First-principles data

Ga2TaAsO8 (Cmmm), -3.6% biaxial strain in the (010) plane | HSE06 | cell volume per atom: 9.7 A^3/atom
Fe3GaAl2 (P4/mmm) | PET-OMat-S (machine-learned potential) | minimum optical phonon frequency ω_min at the Γ point (imaginary modes negative): 145.3 1/cm
BaInO6I (P312) | PET-MAD-S 1.6 (machine-learned potential) | C44: 32.61 GPa | polycrystalline Poisson's ratio ν (Hill average): 0.320 | polycrystalline longitudinal sound velocity: 4.928 km/s | polycrystalline shear wave velocity: 2.534 km/s | Debye temperature from elastic constants: 333.7 K
MgTe (P42/mnm), at 1 GPa | r2SCAN | theoretical smallest valence-to-conduction band gap at the same k-point: 3.187 eV [measured: MgTe (F-43m) at ambient pressure: band gap = 3.6 eV]
Zn3CdAl4As4O4 (P1) | HSE06 | mean bond length at the Cd site for 3-fold coordination: 2.338 Å
KLi2As (potassium lithium arsenide) (Pmmn) | r2SCAN | formation energy: -0.73 eV/atom
In4AlPAs4 (I-4m2) | HSE06 | conduction-band effective mass: 0.06 m₀
shandite-type Rh3In2S2 | r2SCAN | cell volume per atom: 17.8 A^3/atom
BaCaP2As2 (P-1) | r2SCAN | formation energy: -0.82 eV/atom
TiCo2P2 (titanium cobalt phosphide) (P-3m1) | MACE-MPA-0 (machine-learned potential) | G_Hill: 70.16 GPa | Hill-averaged Young's modulus: 182.1 GPa | C11: 211.0 GPa | C12: 114.9 GPa | C13: 101.6 GPa | C33: 302.6 GPa
intermetallic Rh2AgCu3 (P4/mmm), using the Rh2AgZn3 cell parameters | HSE06 | total magnetic moment per atom: 0.32 Bohr magnetons per atom
In2Au4SbBi (Fmmm) | r2SCAN | minimum optical phonon frequency ω_min at the Γ point (imaginary modes negative): 26.22 1/cm